DFT results

crystal & symmetry & system & theory & calculated electronic band gap [eV] & experimental value \\
\hline
Zn$_3$MgCa$_2$O$_6$ & R3 & (0001) biaxial strain, ε = -1% & HSE06@PBE & 3.36 & - \\
CaSb$_2$O$_6$ & P$\bar{3}$1m & lattice parameters set to PbSb$_2$O$_6$ values & HSE06@PBE & 4.34 & unstrained CaSb2O6 (layered structure, P-31m): band gap = 3.6 eV \\
AlCuAgPt & Pmmm & - & PBE+SOC & 0.00 & - \\
HfGe$_2$Si$_3$N$_8$ & Pm & - & r2SCAN0 & 5.04 & - \\
Al$_3$Cu$_2$Ir & Fmm2 & - & DFT (LDA) & 0.00 & - \\
BiLiO$_2$ & I4$_1$/amd & - & HSE06@PBE & 1.08 & - \\
SrH$_4$As$_2$O$_8$ & P$\bar{1}$ & lattice parameters set to CaH$_4$As$_2$O$_8$ values & HSE06@PBE & 5.80 & - \\
BiSb3S3Te3 & - & sheet, +6% biaxial strain in its plane & hybrid DFT (HSE06) & 0.80 & - \\
InScY$_2$N$_4$ & P2/m & (001) biaxial strain, ε = -2.4% & DFT-PBEsol & 0.59 & - \\
Ti$_4$HfN$_5$ & R$\bar{3}$m & (0001) biaxial strain, ε = -1% & DFT-PBE & 0.00 & - \\
FePI & Pmn2$_1$ & +1% uniaxial deformation along [010] & PBEsol+U & 0.66 & - \\
GaBAs$_2$ & P$\bar{4}$m2 & - & HSE06@PBE & 1.01 & - \\
NiCoRuNb & Pmmm & - & DFT (r2SCAN) & 0.00 & - \\
zinc-blende ZnS & F-43m & +2% uniaxial strain along [111] & WC & 1.92 & unstrained ZnS (sphalerite, F-43m): band gap = 3.6 eV \\
MoW$_2$Si$_6$ & C222 & - & WC & 0.00 & - \\
SnSiGe$_2$ & P$\bar{4}$m2 & - & DFT (r2SCAN) & 0.28 & - \\
SnTiSr$_2$O$_6$ & I4/m & - & SCAN & 3.70 & - \\
spinel Cr$_2$ZnS$_4$ & Fd$\bar{3}$m & -1.5% uniaxial deformation along [001] & DFT-PBEsol & 0.00 & - \\
Zn2SSe & Cm & +5.4% shear strain between [001] and [010] & MS2 & 1.97 & - \\
GaInSc$_2$O$_6$ & P$\bar{3}$m1 & - & DFT-PBE & 2.06 & - \\
fcc Ni & - & - & WC & 0.00 & band gap = 0 eV (a metal, no gap) \\
TaGe2Sb & R3m & +1% biaxial strain in the (0001) plane & DFT-PBE & 0.00 & - \\
Ti$_2$SrPbO$_6$ & P4/mmm & - & DFT-PBE & 1.58 & Pb0.5Sr0.5TiO3 (alloy): optical gap = 3.55 eV (film) \\
Al$_4$S$_3$Se$_3$ & P2/m & +1.5% uniaxial deformation along [100] & HSE06@PBE & 1.18 & - \\
WHfN$_2$ & Imm2 & - & DFT-PBE & 0.00 & - \\
SnGeC$_{14}$ & P$\bar{4}$m2 & (001) plane strained biaxially by +1%, remaining dimensions unchanged & RPBE+D3 & 1.77 & - \\
NaCuZnO2 & I4mm & at 7.5 GPa & DFT-PBEsol & 0.00 & - \\
NbW2MoS8 & Pmm2 & - & PBE+D3(BJ) & 0.00 & - \\
Ag2Cu3NiSn2 & R3m & at 4.5 GPa & AM05 & 0.00 & - \\
GaB$_2$N$_2$P & P3m1 & - & GW (G₀W₀@PBE) & 1.52 & - \\
AlGaB$_2$N$_4$ & Cm & (100) biaxial strain, ε = -2% & HSE06@PBE & 5.46 & - \\
Pb2MgS2Se & P-3m1 & - & rev-vdW-DF2 & 0.48 & - \\